Calculated properties

Sn₄Ta₄TeSe₃ (I4mm), +2% equibiaxial strain in (001) | rev-vdW-DF2 | DOS near EF (about ±0.4 eV): 0.403 states/eV per atom
MnAlGe (Pmmn), ↑↑↓↓ | HISS | DOS near EF (about ±0.4 eV): 0.201 states/eV per atom | maximum spin magnetic moment on a single atom: 3.473 μB; vs experiment: MnAlGe (P4/nmm): ordered moment 1.4 μB (powder, for Mn, neutron diffraction)
ordered PtS₁.₅Te₀.₅ (C2/m) | rMS-RPBEl | DOS near EF (about ±0.4 eV): 0.132 states/eV per atom
Ba3CaSn2O9 (P-3m1), -2% biaxial strain in the (10-10) plane | vdW-DF-C09 | DOS near EF (about ±0.4 eV): 0.816 states/eV per atom
ZrTiPd₂Si₂ (P4̄m2), ordering with P4̄m2 symmetry, 33% of pairs unlike | MVS | DOS near EF (about ±0.4 eV): 0.684 states/eV per atom
ordered Zr₀.₅Ti₀.₅Si₂ (P1̄), [100], [010] shear strain component = +4.5% | DFT (PBEsol) | DOS near EF (about ±0.4 eV): 0.314 states/eV per atom | strain energy: 8.841 meV per atom | shearing stress: 4.039 GPa
Ba2Nb5O9 (P4/mmm), +2% biaxial strain in the (001) plane | rMS-RPBEl | DOS near EF (about ±0.4 eV): 0.196 states/eV per atom
Y₄Au₄SiGe₃ (Cm), +1.2% equibiaxial strain in (010) | hybrid DFT (HSE06) | DOS near EF (about ±0.4 eV): 0.329 states/eV per atom | strain energy: 2.950 meV per atom | average in-plane stress (σxx + σyy)/2 (tensile > 0): 1.837 GPa